formula  space group  method  net magnetic moment μ [Bohr magnetons per atom]  measured
double perovskite Bi2MnNiO6  P21/c, monoclinic  DFT (r2SCAN)  0.5  Bi2MnNiO6 (monoclinic rock-salt ordered double perovskite, C2): saturation moment per atom 0.41 μB (ceramic, 5 K, SQUID magnetometry)